We ran DFT-r2SCAN on ilmenite CdO3Ti and found that its ω_max(Γ) without LO-TO splitting is 693 cm^-1, its frequency of the most intense Raman mode in the 120–400 cm⁻¹ range is 318 cm^-1, its absolute Raman efficiency of the dominant line in the 120–400 cm⁻¹ window is 581.5 10⁻⁹ per cm and steradian, its total Raman dS/dΩ (non-LO modes, 120–400 cm⁻¹) is 1352.2 10⁻⁹ per cm and steradian and its area of the dominant Raman band in the 120–400 cm⁻¹ window normalised to the whole-spectrum area is 27 %. Experiment gives it a highest zone-centre phonon of 694 cm⁻¹ (powder, Raman spectroscopy). We ran DFT-r2SCAN on AsPdSb (space group P213) and found that its lowest Drude plasma frequency in any crystal direction is 2.51 eV, its maximum directional plasma frequency ωp,max is 2.51 eV, its root-mean-square band velocity at EF is 4.45 10⁵ m/s, its ρλ figure of merit is 36.9 10⁻¹⁶ Ω m², its ρλ figure of merit along the optimum axis is 36.9 10⁻¹⁶ Ω m² and its resistivity–mean free path product along the least favorable axis is 36.9 10⁻¹⁶ Ω m². When Br2Si (space group Cmcm) is calculated with r2SCAN+rVV10, the volume is 32.8 Å³ per atom. In experiments on Br2Si (C2/c), the volume is 34.42 Å³/atom (250 K, diffraction). We ran DFT-r2SCAN on TiNb2 (space group C2/m) and found that its α²F-weighted log-average phonon energy from r2SCAN is 14.6 meV, its r2SCAN London penetration depth λL in the clean limit is 65 nm, its intrinsic coherence length ξ0 from r²SCAN is 14 nm, its superconducting gap variation over the Fermi surface (r2SCAN) is 22 % and its λ⟨ω²⟩ (r2SCAN) is 328 meV². When AgC2O6Rh (space group P-3c1) is calculated with r2SCAN+D4, the enthalpy of formation is -1.07 eV/atom. When BrNSn (space group Pmmn) is calculated with r2SCAN+rVV10, the magnetization M is 0.00 μB/atom. We ran DFT-PBEsol on LuRh7 (space group Fm-3m) and found that its volume is 14.3 Å³ per atom. We ran r2SCAN+rVV10 on α-AlCl4Cu and found that its crystal density is 2.75 g cm⁻³, its decomposition energy (negative if stable) is 7 meV atom⁻¹ and its cohesive energy of the solid is 3.63 eV/atom.